How well do first-principles methods describe HfNiGa2 (I4mm)?

Volume
- calculated, DFT-r2SCAN: 14.96 Å³/atom
- lab: 15.16 Å³/atom (diffraction)